Crystal; Symmetry; System; Method; Result; observed
RbFeMoF₆; I-4m2; -; r2SCAN+U; "density ρ 4.08 g/cc; E_hull (compound itself excluded from the hull) 14 meV per atom"; -
Li₂MgZnAs₂; P-4m2; -; DFT-r2SCAN; "density ρ 3.82 g/cc; E_hull (compound itself excluded from the hull) 17 meV per atom; cohesive energy Ec 2.76 eV/atom"; -
Y(BH₄)Br₂; I222; gap: G0W0, wavelength: 589, thickness: 500; r2SCAN+rVV10 with independent particles and G0W0's gap, at 589 nm; "real part of the refractive index at 589 nm (provided the direct gap exceeds the photon energy) 1.79; Δn at 589 nm (for hν < direct Eg) 0.080"; -
LiTcN₂; P6₃/mmc; -; DFT-r2SCAN; "density ρ 6.12 g/cc; E_hull (compound itself excluded from the hull) -175 meV per atom; cohesive energy Ec 4.94 eV/atom"; -
Cu₇O₈; R-3m; -; DFT-r2SCAN; volume per atom 12.2 Å³/atom; -
SrLuCuTe₃; Cmcm; -; DFT-r2SCAN; magnetic moment per atom 0.00 μB/atom; -
Zr3In; Pm-3m; -; the RPA on formation and cohesion (on PBEsol's orbitals); E_coh (RPA) 5.38 eV/atom; -
PbTe₂F₁₀; P-4m2; -; DFT-r2SCAN; volume per atom 16.4 Å³/atom; -
AlO(OH); Cmc21; -; PBE0; formation energy from the elements -2.41 eV/atom; formation enthalpy = -995.3 kJ/mol (powder, high-temperature oxide-melt calorimetry)
Cs₂Ba₂Cu₃F₁₂; C2/m; -; DFT-PBE; volume per atom 17.1 Å³/atom; -
NaLi2TaTe4; P-42m; -; DFT-r2SCAN; volume per atom 41.9 Å³/atom; -
MoGaB; Cmmm; -; DFT-r2SCAN; magnetic moment per atom 0.00 μB/atom; -
NaLi₂AlF₆; P4₂/n; -; r2SCAN+rVV10; magnetic moment per atom 0.00 μB/atom; -
potassium nitrite; Cm; -; DFT-r2SCAN; formation energy from the elements -0.98 eV/atom; formation enthalpy = -370.2 kJ/mol (monoclinic, 298 K)
Ca₃Ge₄B₁₂; P2/m; -; DFT-PBE; magnetic moment per atom 0.00 μB/atom; -
Na₂SiB₃; R-3m; -; DFT-HSE06; calculated band gap 1.56 eV; -
BaLu₂ZnO₅; Pnma; gap: HSE06, wavelength: 589, thickness: 500; r2SCAN with independent particles and HSE06's gap; absorption coefficient at 589 nm 0.00 per μm; -
lanthanum lutetium oxide; R3c; -; PBE0; magnetic moment per atom 0.00 μB/atom; -
SrTiGeO₅; C2/c; -; DFT-HSE06; calculated band gap 4.44 eV; -
CdC₆I₂; R-3m; -; r2SCAN+rVV10; calculated band gap 0.00 eV; -
cubic EuNbO₃; -; -; DFT-r2SCAN; formation energy from the elements -3.05 eV/atom; -
RbAlSb₂; P4₂/ncm; -; r2SCAN+rVV10; magnetic moment per atom 0.00 μB/atom; -
Mn2IrPd; P4/mmm; -; DFT-PBE; magnetic moment per atom 0.00 μB/atom; -
CoAl₂; I4/mmm; -; DFT-r2SCAN; "largest site-resolved magnetic moment 1.10 μ_B; magnetic polarization J 0.30 T; absolute DOS spin polarization at EF 1 %; FM stabilisation energy against the most favourable competing order 16.5 meV per magnetic atom"; -
Ba3Zn2AlSi3; P-62m; -; DFT-r2SCAN; "density ρ 4.43 g/cc; cohesive energy Ec 3.44 eV/atom; electronic DOS g(EF) 0.40 per eV per atom"; -
CaPb₄Te₅; R-3m; -; r2SCAN+rVV10; calculated band gap 1.21 eV; -
Gd₆PdGaAl; Immm; -; DFT-r2SCAN; volume per atom 27.2 Å³/atom; -
Li₄Cu₂Se₃; C2/m; -; r2SCANh; "calculated smallest direct gap 2.35 eV; density ρ 4.26 g/cc"; -
RbSnClF₂; Cm; -; evGW0; calculated band gap 5.78 eV; -
CsBeF₃; Pnma; -; DFT-r2SCAN; "cesium p-band centre (occupied states only) -4.15 eV; F p-band minimum minus Cs p-band maximum -0.97 eV"; -
CsThBr3ClF; Pnma; -; r2SCAN+rVV10; volume per atom 38.5 Å³/atom; -
LiCu3VTe4; P-43m; -; DFT-r2SCAN; magnetic moment per atom 0.11 μB/atom; -